With r2SCAN, we obtain for Ta6WMo in I4/mmm a states at Fermi level with spin-orbit coupling of 1.07 per eV per atom.
Calculations on LiTl3Ce2S6 in No. 12 with r2SCAN + spin-orbit coupling yield a r2SCAN gap with the coupling of 0.78 eV.
Calculations on Hf3Ir2CuAl3 in No. 189 with r2SCAN (remark: metallic, and in good metals electrons carry most of the heat) yield a bulk over shear modulus of 2.08, a longitudinal sound speed of 4.87 km/s, a transverse sound speed of 2.63 km/s, a mean sound speed of 2.94 km/s, a Debye temperature of 342 K and a minimum lattice thermal conductivity of 0.86 W/(m K).
Calculations on MnTcCl6 in No. 5 with r2SCAN+U+rVV10 shifted to the HSE06 gap yield a refractive index at 589 nm (nearly perpendicular to the ab plane) of 2.11, a refractive index at 589 nm (along b) of 2.24 and a refractive index at 589 nm (at 3° from a) of 2.26.
With r2SCAN+rVV10, we obtain for potassium zinc chloride (K2ZnCl4) in No. 62 a nearest neighbours (Zn–Cl) of 2.23 Å and a nearest neighbours (K–Cl) of 3.08 Å.
Calculations on Sc3CuAl3Ge2 in P-62m with r2SCAN yield a volume of 17.2 Å³ per atom.
With r2SCAN+rVV10, we obtain for NaAlTe2 in No. 140 an electron mass (in the ab plane) of 0.35 m_e and an electron mass (along c) of 0.27 m_e.
Calculations on Lu6NpO12 in R-3 with r2SCAN yield a sizes of spin moments (with spin-orbit coupling, Np) of 0.94 μB and a net spin moment (with spin-orbit coupling) of 0.94 μB per formula unit.
Calculations on MgSnSb in No. 8 with HSE06 yield a theoretical band gap of 0.00 eV.
Calculations on Na2YInBr6 in No. 146 with r2SCAN + spin-orbit coupling yield a valence spin splitting of 6 meV, a valence spin splitting coefficient α of 0.08 eV Å and a conduction spin splitting of 74 meV.
Calculations on Sc4Fe2In5 in P2/m with r2SCAN yield a formation energy of -0.34 eV per atom.
Calculations on CaNi4In in No. 216 with r2SCAN (remark: metallic, and in good metals electrons carry most of the heat) yield a bulk over shear modulus of 2.25, a longitudinal sound speed of 5.14 km/s, a transverse sound speed of 2.72 km/s, a mean sound speed of 3.04 km/s, a Debye temperature of 374 K and a minimum lattice thermal conductivity of 1.0 W/(m K).
With r2SCAN, we obtain for Er2Au2Sn in No. 136 a volume of 22.5 Å³ per atom. Measurements on Er2Au2Sn (P42/mnm) find a volume of 22.39 Å³/atom (diffraction).
With r2SCAN+rVV10, we obtain for Cs3BP2 in No. 15 a formation energy of -0.59 eV per atom.
With r2SCAN, we obtain for Y6Ru5Ga in No. 71 a mean Bader charge (Y) of 1.51 e, a mean Bader charge (Ru) of -1.60 e and a mean Bader charge (Ga) of -1.10 e.
With r2SCAN, we obtain for Y4RuPd2 in R-3m a unscreened plasma energy of free electrons of 3.79 eV, a lowest plasmon of 11.61 eV, a plasmonic quality −ε1/ε2 at 633 nm of 0.24, a sunlight absorbed by an opaque piece of 43 %, a daylight through a 10 nm film of 36 % and a width of hyperbolic range of 0.00 eV.
Calculations on LaFeP in No. 129 with r2SCAN+rVV10 yield a log moment slope with log volume of 5.29 and a hydrostatic bulk modulus of 36.3 GPa.
With r2SCAN, we obtain for Cu3CrS4 in P-43m a permittivity at 633 nm (ε1) of 9.0 and a permittivity at 633 nm (ε2) of 4.4.
With r2SCAN+U+rVV10, we obtain for C6H24Ba2N2NiO24 in P-1 a field gradient Vzz (Ba) of -2.84 ×10²¹ V/m², a field gradient's asymmetry (Ba) of 0.34, a quadrupole coupling size (Ba) of 16.2 MHz, a highest NQR line (Ba) of 8.26 MHz, a field gradient Vzz (Ni) of -2.67 ×10²¹ V/m² and a field gradient's asymmetry (Ni) of 0.61.
Calculations on C2H12O4S in No. 14 with r2SCAN+rVV10 yield a nearest neighbours (H–O) of 0.98 Å, a nearest neighbours (C–H) of 1.09 Å and a nearest neighbours (O–S) of 1.53 Å.
With r2SCAN, we obtain for EuNb8O14 in No. 55 a field gradient Vzz (Eu) of -11.6 ×10²¹ V/m², a field gradient's asymmetry (Eu) of 0.26, a quadrupole coupling size (Eu) of 254 MHz and a highest NQR line (Eu) of 75.3 MHz.
With r2SCAN, we obtain for the 119Sn Mössbauer spectrum of LaY2Ag4Sn4 in No. 71 a mean isomer shift against CaSnO3 or SnO2 of 1.76 mm/s.
With r2SCAN, we obtain for Ni9Al2Te in No. 123 a magnetisation of 0.16 T and a spin polarisation at Fermi level of -38 %.
With r2SCAN, we obtain for RbNaInF5 in No. 15 a quadrupole coupling size (Na) of 2.62 MHz, a highest NQR line (Na) of 1.32 MHz, a field gradient Vzz (In) of 7.52 ×10²¹ V/m², a field gradient's asymmetry (In) of 0.09, a quadrupole coupling size (In) of 140 MHz and a highest NQR line (In) of 23.4 MHz.